When a neutral Mo monovacancy (site 1 of 2) in MoN2W [P3m1] (supercell of 32 atoms) is calculated with revTPSS, the density of states within about 0.4 eV of the Fermi energy is 0.355 states/eV per atom.
When Ga substituting for Pt in Ir7Pt [Cmmm] (sublattice concentration 1/4) is calculated with r2SCAN, the density of states within about 0.4 eV of the Fermi energy is 0.955 states/eV per atom.
When hcp Co [P6_3/mmc] is calculated with r2SCAN, the density of states within about 0.4 eV of the Fermi energy is 0.798 states/eV per atom, the spin polarisation near the Fermi level is -70.39 % and the largest local spin magnetic moment μ_spin is 1.795 μ_B. Measurements on it find an ordered moment of 1.71 μB (powder, for Co).
We ran PBE+D3(BJ) on a neutral Ga monovacancy in GaInTe2 [R-3m] (supercell of 28 atoms) and found that its density of states within about 0.4 eV of the Fermi energy is 0.349 states/eV per atom.
We ran r2SCAN on B substituting for C in AlCNbW [P-6m2] (sublattice concentration 1/8) and found that its density of states within about 0.4 eV of the Fermi energy is 0.407 states/eV per atom.
We ran BLYP on GeHfSi3Ti [Cm] and found that its density of states within about 0.4 eV of the Fermi energy is 0.305 states/eV per atom.
We ran PBE on Ge substituting for Sn (4-fold site) in BaSn5 [P6/mmm] (6.67% Ge) and found that its density of states within about 0.4 eV of the Fermi energy is 0.482 states/eV per atom.
We ran PBE on Br2ClPY2 [P4/mmm] (remark: doubtful) and found that its density of states within about 0.4 eV of the Fermi energy is 0.234 states/eV per atom.
When delta-NTi is calculated with r2SCAN, the density of states within about 0.4 eV of the Fermi energy is 0.391 states/eV per atom.
We ran PBE on CuSe2 [Pnnm] and found that its density of states within about 0.4 eV of the Fermi energy is 0.492 states/eV per atom.
When a neutral Si-on-Ge antisite in C3GeSi4 [P-4m2] (supercell of 32 atoms) is calculated with r²SCAN+SOC, the density of states within about 0.4 eV of the Fermi energy is 0.138 states/eV per atom.
When CN3NbTi3 [R3m] is calculated with r2SCAN, the density of states within about 0.4 eV of the Fermi energy is 0.373 states/eV per atom.
We ran PBEsol on MnP-type PdSi [Pnma] and found that its density of states within about 0.4 eV of the Fermi energy is 0.274 states/eV per atom.
We ran PBE on Mn substituting for Ta in C14 Laves phase Fe2Ta (sublattice concentration 1/12) and found that its density of states within about 0.4 eV of the Fermi energy is 1.247 states/eV per atom, its spin polarisation near the Fermi level is -10.15 %, its net μ_spin per cell is 31.73 μ_B and its largest local spin magnetic moment μ_spin is 3.106 μ_B.
When a neutral C self-interstitial in B4C4LuY [P4/m] (supercell of 40 atoms) is calculated with r2SCAN, the density of states within about 0.4 eV of the Fermi energy is 0.147 states/eV per atom.
We ran r2SCAN on Ni at a substitutional site in Pt [Fm-3m] (3.7% Ni substitution) and found that its density of states within about 0.4 eV of the Fermi energy is 1.523 states/eV per atom.
When CN5Nb3Ta3 [P4mm] is calculated with PBE+SOC, the density of states within about 0.4 eV of the Fermi energy is 0.399 states/eV per atom.
When Sc substituting for Ti (site 1 of 3) in Si4Ti3W [Pmm2] (sublattice concentration 1/12) is calculated with PBEsol, the density of states within about 0.4 eV of the Fermi energy is 0.577 states/eV per atom.
We ran r²SCAN+rVV10 on As substituting for Ge (next to 4 Si) in Ge3Si2Sn [P3m1] (sublattice concentration 1/12) and found that its density of states within about 0.4 eV of the Fermi energy is 0.140 states/eV per atom.
When a neutral Te vacancy (site 3 of 3) in Nb2W2Se5Te3 [P3m1] (36-atom cell) is calculated with rev-vdW-DF2, the density of states within about 0.4 eV of the Fermi energy is 0.458 states/eV per atom.
When Pb substituting for Mg in MgAl3B8 [P6/mmm] (1 in 4) is calculated with optB86b-vdW (remark: doubtful: the k-mesh, or the interpolation on it, may be too coarse), the density of states within about 0.4 eV of the Fermi energy is 0.128 states/eV per atom.
When W substituting for Ti in H2TiZr [Pmmm] (sublattice concentration 1/8) is calculated with PBEsol, the density of states within about 0.4 eV of the Fermi energy is 0.583 states/eV per atom.
We ran LDA on a neutral O monovacancy (next to 2 Re) in MoO12Re3 [Im-3m] (supercell of 32 atoms) (remark: doubtful) and found that its density of states within about 0.4 eV of the Fermi energy is 0.251 states/eV per atom.
We ran PBEsol on Ge substituting for Sn (next to 3 Au and 3 Cu) in AuCu3Sn4 [P-3m1] (6.25% Ge substitution) and found that its density of states within about 0.4 eV of the Fermi energy is 0.311 states/eV per atom.
When Bi substituting for Zn in Zn [Fm-3m] (1 in 27) is calculated with PBEsol, the density of states within about 0.4 eV of the Fermi energy is 0.272 states/eV per atom.
We ran rev-vdW-DF2 on PtSe2Te2Ti [Pm] and found that its density of states within about 0.4 eV of the Fermi energy is 0.346 states/eV per atom.
When CsCl-type LiPd [Pm-3m] is calculated with vdW-DF2, the density of states within about 0.4 eV of the Fermi energy is 0.282 states/eV per atom.
We ran PBEsol on a neutral C self-interstitial in C2Ge3S2 [P3] (supercell of 28 atoms) (remark: doubtful: the cells may differ in a second way, such as a distortion that only some of them made, so their differences needn't come from the stated change) and found that its density of states within about 0.4 eV of the Fermi energy is 0.007 states/eV per atom.
When Al substituting for Si (site 2 of 3) in Ge3Si3C2 [P3m1] (1 in 12) is calculated with PBE, the density of states within about 0.4 eV of the Fermi energy is 0.206 states/eV per atom.
When SiTa2 [I4/mcm] is calculated with AM05, the density of states within about 0.4 eV of the Fermi energy is 0.587 states/eV per atom.
We ran PBEsol on ZrTiN2 [P-6m2] and found that its density of states within about 0.4 eV of the Fermi energy is 0.292 states/eV per atom.
When HfMoAs2 [Imm2] is calculated with r2SCAN, the density of states within about 0.4 eV of the Fermi energy is 0.236 states/eV per atom.